DFT results

rSCAN run on intermetallic MoIr [#164] finished: E_f = 0.1 eV per atom
HSEsol run on cesium copper niobium selenide Cs2CuNbSe4 [#70], pressure: 1 GPa finished: calculated Eg = 2.5 eV
r2SCAN run on Zn2SeTe [R3m] finished: calculated Eg = 1.0 eV [measured: ZnSe0.5Te0.5 (alloy, F-43m): band gap 2.12 eV]
LDA run on 2H-tin(IV) sulfide finished: relative permittivity εr (electronic contribution, averaged over directions) = 8.829 [measured: electronic permittivity 7.6 (in the basal plane)]
PBEsol run on magnesium zinc oxide MgZn3O4 [#160], +3% axial strain along [1-100] at fixed cross-section finished: average nearest-neighbour interatomic distance = 1.989 angstrom, shortest Mg–neighbor distance in the first coordination shell = 1.984 angstrom, longest Mg–neighbour distance in the first coordination sphere = 1.995 angstrom
PBE run on silver chromium disulfide [#160], under biaxial strain of +2% in the (0001) plane (remark: without LO-TO splitting) finished: highest phonon wavenumber at q = 0 (without LO–TO splitting) = 362 cm-1
PBE run on Ta2AsP [#44], under biaxial strain of +0.5% in the (001) plane finished: longest P–neighbour distance in the first coordination sphere = 2.575 angstrom, (001) out-of-plane strain = -0.474 %
PBE run on ZnMnSeTe [#6] (remark: doubtful: it includes the strain energy of another functional's geometry) finished: E_f = -0.4 eV per atom